DFT results

Calculations on B4N3P (P3m1) with DFT (PBEsol) (remark: doubtful: it includes the strain energy of another functional's geometry) yield a formation energy of -0.76 eV atom⁻¹.

With PBE+D3(BJ), we obtain for MgSe2O5 (C2/c) (remark: doubtful: it includes the strain energy of another functional's geometry) a formation energy of -1.21 eV atom⁻¹.

Calculations on ZrNb2N3 (P4/mmm) with PET-OMat-S (machine-learned potential) yield a formation energy of -1.22 eV atom⁻¹.

Calculations on NiVOF5 (P32) with PBE+U yield a formation energy of -2.59 eV atom⁻¹.

With RPBE, we obtain for Mn2P (P-62m) a formation energy of -0.51 eV atom⁻¹.

With DFT (PBEsol), we obtain for In2Y3Al3N8 (Cm) (remark: doubtful: it includes the strain energy of another functional's geometry) a formation energy of -1.00 eV atom⁻¹.

With MACE-MPA-0+D3(BJ) (machine-learned potential), we obtain for Bi2SeTe2 (R3m) a formation energy of -0.30 eV atom⁻¹. When Bi2SeTe2 (R-3m) is measured, the formation enthalpy is -112 kJ/mol.

Calculations on SiGe2 (Pnnm) with PET-OMAD-S (machine-learned potential) (remark: doubtful: it relaxed to a cell whose proportions differ from the given one's by over 8%) yield a formation energy of 0.24 eV atom⁻¹.

With DFT (PBE), we obtain for GaB2N2P (P3m1) (remark: doubtful: it includes the strain energy of another functional's geometry) a formation energy of -0.28 eV atom⁻¹.

Calculations on ordered Ta1.5Nb1.5C2 (P3m1) with PET-OMAD-S (machine-learned potential) yield a formation energy of -0.43 eV atom⁻¹.

With DFT-LDA, we obtain for δ-LiV2O5 (Cmcm) a formation energy of -2.65 eV atom⁻¹.

Calculations on ordered In0.5Ga0.5Te (P-6m2) with PBE+D3(BJ) yield a formation energy of -0.27 eV atom⁻¹.

Calculations on LaSc2AlO6 (R32) with MACE-MPA-0 (machine-learned potential) yield a formation energy of -3.33 eV atom⁻¹.

With rev-vdW-DF2, we obtain for Cd4S2SeTe (Pmm2) a formation energy of -0.36 eV atom⁻¹.

With LAK, we obtain for 6H-SiC (P63mc) (initial space group P63mc) (remark: doubtful: it includes the strain energy of another functional's geometry) a formation energy of -0.30 eV atom⁻¹. In experiments on SiC (P63mc), the formation enthalpy is -65.2 kJ/mol (6H, 298 K).

With DFT (PBE), we obtain for Ni3Cu3In2 (R-3m) a formation energy of 0.01 eV atom⁻¹.

Calculations on Cd2PbSSe2 (I-4m2) with r2SCAN meta-GGA yield a formation energy of -0.64 eV atom⁻¹.

Calculations on PbCdTe2 (R-3m) with PET-OMat-S (machine-learned potential) yield a formation energy of -0.35 eV atom⁻¹.

Calculations on VPt3 (Pm-3m) with DFT (PBEsol) yield a formation energy of -0.45 eV atom⁻¹. In experiments on VPt3 (I4/mmm), the formation enthalpy is -110 kJ/mol (direct synthesis calorimetry at 1473 K).

Calculations on cubic PbTiO3 with DFT (PBE) yield a formation energy of -2.27 eV atom⁻¹. As measured, PbTiO3 (P4mm) has a formation enthalpy of -1191 kJ/mol, or -2.468 eV/atom (single crystal, 298 K, Knudsen effusion mass spectrometry with DSC heat capacities).

With DFT-LDA, we obtain for InGa4P4Sb (R3m) a formation energy of -0.27 eV atom⁻¹.

Calculations on W3Re (R-3m) with revPBE (remark: doubtful: it includes the strain energy of another functional's geometry) yield a formation energy of 0.07 eV atom⁻¹.

Calculations on TaNbCN (R3m) with AM05 (remark: doubtful: it includes the strain energy of another functional's geometry) yield a formation energy of -0.89 eV atom⁻¹.

Calculations on Ag6GaSb (Pmm2) with r2SCAN meta-GGA (remark: doubtful: it includes the strain energy of another functional's geometry) yield a formation energy of 0.04 eV atom⁻¹.

Calculations on ZrTaV2Si4 (Pmmm) with DFT (PBEsol) yield a formation energy of -0.36 eV atom⁻¹.

Calculations on CaAu2O4 (I41/a) with r2SCAN meta-GGA (remark: doubtful) yield a formation energy of -1.27 eV atom⁻¹.

With DFT (PBEsol), we obtain for ZrSnSi8C10 (R3m) a formation energy of -0.03 eV atom⁻¹.

With DFT (PBEsol), we obtain for Hf3ZrTi2N6 (C2/m) a formation energy of -1.94 eV atom⁻¹.

With DFT (PBEsol), we obtain for AuBiZr2O6 (P4/mmm) a formation energy of -2.12 eV atom⁻¹.

With MACE-MPA-0 (machine-learned potential), we obtain for Sn2ScTaO6 (Amm2) a formation energy of -2.48 eV atom⁻¹.

With PBE+U, we obtain for Na5CrF8 (R-3m) a formation energy of -3.02 eV atom⁻¹.

With DFT (PBE), we obtain for ordered GaTe0.5S0.5 (R-3m) (remark: doubtful: it includes the strain energy of another functional's geometry) a formation energy of -0.26 eV atom⁻¹.